Formula	Space group	Case	Method	Remark	Result	experiment
Al1 N3 Sc2	C2/m, no. 12	-	LDA	-	volume per atom 10.0 Å3/atom	-
C54 TiGe₂	-	-0.75% equibiaxial strain in (001)	PET-OMat-S (machine-learned potential)	-	volume per atom 16.0 Å3/atom	unstrained TiGe2 (Fddd): volume = 15.97 Å³/atom (diffraction)
Br8 Hf1 Ti1	P2, no. 3	-	PET-MAD-S 1.6+D3(BJ) (machine-learned potential)	-	frequency of the lowest Γ-point optical mode (negative values denote imaginary frequencies) 34.46 cm-1	-
C1 Nb1	P6₃/mmc, no. 194	constrained to the NbN lattice	PET-OMAD-S (machine-learned potential)	-	bulk modulus 377 GPa	unstrained C1 Nb1 (Fm-3m): bulk modulus = 296 GPa
La	Im3̄m, no. 229	-	SCAN	-	density of states within about 0.2 eV of the Fermi energy 2.714 states/eV per atom; mean carrier speed at the Fermi energy 2.998 10⁵ m/s	-
C-type Lu₂Si₂O₇	-	-	PBE	-	theoretical minimum direct energy gap 4.849 eV	optical gap = 7.15 eV (10 K, exciton peak in synchrotron VUV luminescence excitation)
Mo1 Ta1	Cmmm, no. 65	-	WC	-	electronic density of states at the Fermi level N(EF) 0.653 states/eV per atom; mean carrier speed at the Fermi energy 6.961 10⁵ m/s	-
cotunnite-type SrH₂	-	-	vdW-DF-C09	-	theoretical Eg 3.05 eV	-
In2PAs	P3m1	-	PBEsol	-	volume per atom 26.6 Å3/atom	-
C2 N4 Nb3 Ta3	Cm, no. 8	+1% equibiaxial strain in (001)	PBEsol	-	density of states within about 0.4 eV of the Fermi energy 0.337 states/eV per atom; strain energy Es 4.062 meV atom⁻¹; ⟨σ∥⟩ (tension positive) 6.093 GPa	-
Mo	-	-	LDA (VWN)	-	density of states within about 0.2 eV of the Fermi energy 0.632 states/eV per atom; mean carrier speed at the Fermi energy 7.848 10⁵ m/s	-
Hf1 N6 Ti5	P1̄, no. 2	-1.2% equibiaxial strain in (100)	MACE-MPA-0 (machine-learned potential)	-	volume per atom 9.8 Å3/atom	-
Mg1 N2 Sn1	P3m1, no. 156	-	PBE	doubtful	isotropic shear modulus μ (Hill approximation) 56.31 GPa; Young's modulus (Voigt–Reuss–Hill average) 144.9 GPa; elastic stiffness coefficient c11 203.2 GPa; elastic stiffness coefficient c12 86.32 GPa; elastic stiffness coefficient c13 62.60 GPa; elastic stiffness coefficient c33 191.9 GPa	-
Ge2 Na1	P3̄m1, no. 164	-	PBEsol	-	ΔHf -0.03 eV/atom	-
MoWO4	P-6m2	-	rev-vdW-DF2	-	orientationally averaged effective hole mass (harmonic average) 0.500 m_0	-
Pb2HfNbO6	P4/mmm	-	PET-OMat-S (machine-learned potential)	-	volume per atom 14.1 Å3/atom	-